Calculated properties

## FeF3 (P6322)
r2SCAN+U results
computed minimum direct band gap: 4.02 eV

## PtGeO3 (Pmma), no spin
r²SCAN results
computed minimum direct band gap: 1.27 eV

## NaSrNbVO6 (P21)
r²SCAN results
computed minimum direct band gap: 0.42 eV
computed E_g (with SOC): 0.32 eV

## Sc3WO6 (Ia-3)
r2SCAN+U results
computed minimum direct band gap: 2.29 eV

## SrBe3O4 (P-62c)
r2SCANh results
computed minimum direct band gap: 5.48 eV
computed E_g (with SOC): 5.47 eV
crystal density: 3.67 g cm⁻³
energy relative to the most stable decomposition products: -10 meV per atom

## NiMnAl2O6 (R3)
HSE06 results
computed minimum direct band gap: 3.44 eV
crystal density: 4.92 g cm⁻³
energy relative to the most stable decomposition products: 54 meV per atom

## ScGaHfO5 (P2/m)
r2SCAN+rVV10 results
computed minimum direct band gap: 4.47 eV

## BaV2O2F8 (I-42d)
HSE06 results
computed minimum direct band gap: 5.85 eV
crystal density: 1.64 g cm⁻³
energy relative to the most stable decomposition products: 45 meV per atom

## MgV2O6 (C2/m)
HSE06 results
computed minimum direct band gap: 4.05 eV

## CaCuP4O12 (C2/c)
HSE06 results
computed minimum direct band gap: 4.15 eV

## LiPaUO6 (Pbcn)
r²SCAN results
computed minimum direct band gap: 2.09 eV

## FeMoO3 (P-1)
r2SCAN+U results
computed minimum direct band gap: 1.05 eV

## LiSrCuSnSe4 (I-4)
r2SCAN+rVV10 results
computed minimum direct band gap: 1.03 eV

## Cs4MnFe3O8 (P42/m)
HSE06 results
computed minimum direct band gap: 2.74 eV
crystal density: 4.91 g cm⁻³
energy relative to the most stable decomposition products: 100 meV per atom

## Bi2Ge2S5 (P21/m)
r2SCAN+rVV10 results
computed minimum direct band gap: 1.22 eV

## ZrAuAl (F-43m)
HSE06 results
computed minimum direct band gap: 0.86 eV

## ilmenite-type KSbO3
HSE06 results
computed minimum direct band gap: 4.92 eV

## CuTaO3 (R-3c)
HSE06 results
computed minimum direct band gap: 2.16 eV
computed E_g (with SOC): 2.07 eV
observed: band gap = 2.23 eV (powder, diffuse reflectance)

## K2Na6Bi2O4Te3 (P-1)
HSE06 results
computed minimum direct band gap: 2.08 eV
computed E_g (with SOC): 1.72 eV

## TlCaCd4O(OH)6F5 (Pm)
HSE06 results
computed minimum direct band gap: 3.44 eV
computed E_g (with SOC): 3.34 eV

## Cu4O3 (I41/amd)
r2SCAN+U+rVV10 results
computed minimum direct band gap: 1.34 eV
observed: Cu4O3 (tetragonal paramelaconite, I41/amd): smallest direct gap = 1.65 eV (film, UV-vis transmittance and reflectance)

## LaTiVN4 (P21/c)
r²SCAN results
computed minimum direct band gap: 2.06 eV

## LiCu2VO4 (I-42m)
r2SCAN+U+rVV10 results
computed minimum direct band gap: 1.74 eV

## Mn4O7 (P-1)
r2SCAN+U results
computed minimum direct band gap: 1.31 eV

## Er2MoO5 (C2/m)
HSE06 results
remark: 4f levels left out
computed minimum direct band gap: 1.29 eV

## CuScO(AsO4) (Pnma)
r2SCAN+U results
computed minimum direct band gap: 2.41 eV

## calcite-type InBO3 (R-3c)
r²SCAN results
computed minimum direct band gap: 4.04 eV

## La2TbScO6 (P21/c), no spin
r2SCAN+U results
remark: 4f levels left out
computed minimum direct band gap: 4.39 eV

## Mg6Mo2O9 (P-31m)
HSE06 results
computed minimum direct band gap: 3.68 eV
crystal density: 4.73 g cm⁻³

## MgAl2Se4 (C2/m)
r²SCAN results
computed minimum direct band gap: 1.97 eV

## Na4CdOF4 (P4/mmm)
HSE06 results
computed minimum direct band gap: 3.89 eV
computed E_g (with SOC): 1.81 eV

## ZrTiO4 (Cmmm)
HSE06 results
computed minimum direct band gap: 3.87 eV
computed E_g (with SOC): 3.68 eV
observed: ZrTiO4 (alloy, Pbcn): band gap = 3.65 eV (diffuse reflectance at room temperature)